{"compound": "B20 RuSi", "system": "+3% strain along [001], no Poisson relaxation", "experiment": "unstrained RuSi (P213): band gap 0.26 eV (electrical transport)", "method": "HISS", "calculated minimum direct band gap [eV]": 1.113, "E_strain [meV/atom]": 13.44, "axial stress under uniaxial loading (tensile positive) [GPa]": 10.62}
{"compound": "NaCaAs", "space_group": "F-43m", "system": "on the lattice of NaCaP", "method": "MS2", "calculated minimum direct band gap [eV]": 2.202}
{"compound": "Cl2CsILi2", "space_group": "P21/m", "method": "GW (G₀W₀@r²SCAN)", "calculated minimum direct band gap [eV]": 7.494}
{"compound": "rutile O2Sn", "system": "+3.6% uniaxial deformation along [001]", "experiment": "unstrained O2Sn (rutile, P42/mnm): band gap 3.6 eV (single crystal)", "method": "r²SCANh", "calculated minimum direct band gap [eV]": 2.365}
{"compound": "Mg3ZnO4", "space_group": "R-3m", "system": "-0.5% uniaxial strain along [0001]", "method": "PBEsol", "calculated minimum direct band gap [eV]": 3.351}
{"compound": "AsAt3", "space_group": "R-3", "method": "B1WC", "calculated minimum direct band gap [eV]": 2.523}
{"compound": "ordered Mg0.2Cd0.8Se", "space_group": "I-4m2", "method": "optB86b-vdW", "calculated minimum direct band gap [eV]": 0.780}
{"compound": "ordered Sn0.6Ge0.2Si0.2", "space_group": "R3m", "system": "[1-100]–[0001] shear strain: +5.4%", "method": "HISS", "calculated minimum direct band gap [eV]": 0.231, "E_strain [meV/atom]": 9.546, "shear component of the stress tensor [GPa]": 1.956}
{"compound": "Al2GaSb3", "space_group": "Imm2", "method": "HSE06", "calculated minimum direct band gap [eV]": 1.668}
{"compound": "AgAuBr2Cl2", "space_group": "P-1", "system": "-4.5% biaxial strain parallel to (001)", "method": "rVV10", "calculated minimum direct band gap [eV]": 0.235}
{"compound": "Ba3SrSn2S8", "space_group": "C2", "method": "r²SCAN+SOC", "calculated minimum direct band gap [eV]": 2.979}
{"compound": "ordered Ga0.8Al0.2As", "space_group": "Imm2", "experiment": "Ga0.8Al0.2As (alloy, F-43m): band gap 1.7 eV (film, host layers of quantum well solar cell)", "method": "HSE06", "calculated minimum direct band gap [eV]": 1.623}
{"compound": "Rb2InSbI6", "space_group": "R3", "system": "at 1 GPa", "method": "HISS+SOC", "calculated minimum direct band gap [eV]": 0.357}
{"compound": "TeZn", "space_group": "F-43m", "system": "-1.6% uniaxial deformation along [111]", "experiment": "unstrained TeZn (F-43m): band gap 2.28 eV (298 K)", "method": "DD-r²SCANH", "calculated minimum direct band gap [eV]": 2.450}
{"compound": "zinc-blende BP", "space_group": "F-43m", "system": "-1% uniaxial deformation along [110]", "experiment": "BP (F-43m): smallest direct gap 4.25 eV (film, photo- and electroreflectance)", "method": "B1WC", "calculated minimum direct band gap [eV]": 4.252}
{"compound": "Hg3S4Se2Zn3", "space_group": "Cm", "method": "r²SCAN+SOC", "calculated minimum direct band gap [eV]": 0.724}